Simulation summary

Hf3ZrS2Se4Te2, sheet
functional: r2SCAN meta-GGA
ionization potential: 5.31 eV

HfNbCN (#160), (11-20) surface, film thickness 7.9 Å
functional: DFT (PBE)
density of states within about 0.2 eV of the Fermi level: 0.409 states/eV per atom

GaAlO3 (#8), Sn_Ga (6-fold site), doped with 16.7% tin
functional: PBE+D3
calculated widest gap near the Fermi level: 2.456 eV
calculated gap between filled and empty levels: 0.000 eV
lab value: GaAlO3 (alloy, R-3c): band gap 6.45 eV (film, XPS energy-loss onset)

SnGe2SeTe2 (#8), Ga_Ge (site 1 of 2), site fraction 1/8
functional: DFT (PBEsol)
substitution energy: -0.21 eV

Mn2CuSn (Ama2)
functional: DFT (PBEsol)
lattice constant a: 4.279 Å
lattice constant b: 9.409 Å
lattice constant c: 5.440 Å
density: 8.861 g/cm³
mean distance to the nearest neighbour: 2.539 Å
shortest distance between two atoms: 2.451 Å

stishovite (SiO2), (100) surface, film thickness 10.5 Å
functional: r2SCAN+rVV10
electron affinity: 3.64 eV
lab value: SiO2 (amorphous): electron affinity 0.9 eV (298 K)

MgCO3 (#62)
functional: DFT (PBE)
volume: 9.9 Å³/atom
lab value: MgCO3 (R-3c): volume 9.31 Å³/atom (297 K, diffraction)

Bi3SbTe6, neutral Sb_Bi (site 2 of 3) in a sheet, cell size N_atoms = 20
functional: DFT (PBE)
calculated gap between filled and empty levels: 0.776 eV

Ta3NbP4 (#5)
functional: r2SCAN+rVV10
remark: doubtful: it includes the strain energy of another functional's geometry
formation energy: -1.05 eV/atom

hexagonal Na3Bi (#194), (0001) surface, film thickness 5.6 Å
functional: r2SCAN meta-GGA
mean distance to the nearest neighbour: 3.284 Å
distance between the film's outermost nuclei: 2.780 Å
shortest distance between two atoms: 3.284 Å

NbSi3C4 (P3m1), V substituting for Nb, 1 in 4
functional: DFT-LDA
remark: doubtful: it includes the strain energy of another functional's geometry
substitution energy: -0.32 eV

siderite (FeCO3) (R-3c)
functional: DFT (PBEsol)
formation energy: -1.23 eV/atom
lab value: formation enthalpy -740.6 kJ/mol (298 K)